* monoclinic Li2O (P2/m): r2SCANh computed electronic band gap 3.74 eV [lab value: Li2O (Fm-3m): optical gap = 6.6 eV (optical absorption)]